Computed values

compound  space group  system  functional  theoretical band gap [eV]  expt.
beta-TaNO  P21/c  at 20 GPa  DD-PBE0  2.88  TaNO (P21/c) at ambient pressure: band gap 2.5 eV
dreyerite (BiVO₄)  -  under biaxial strain of -1.2% in the (001) plane  r2SCAN  2.73  -
Cu2GeSe3  Cc  +1% uniaxial strain along [100], other dimensions held  AM05  0.00  unstrained Cu2GeSe3 (Cc): band gap 0.81 eV (300 K, optical absorption edge)
tetragonal B₄P₃As  I-42m  -1% strain applied along the [001] axis  GW (G0W0@HSE06)  1.97  -
tetragonal MgGa₂Se₄  P-42m  -  PBEsol  1.21  MgGa2Se4 (defect chalcopyrite-like, tetragonal, I-4): band gap 2.96 eV (powder, 300 K, UV-Vis-NIR diffuse reflectance)
Ba3PtPd8  R-3m  on the lattice of Ca3PtPd8  PBEsol  0.00  -
orthorhombic Hf₄CO  Pmmm  -  MS-B86bl  0.00  -
tetragonal SnPtS₄  P-4m2  -  GW (G0W0@PBEsol)  2.12  -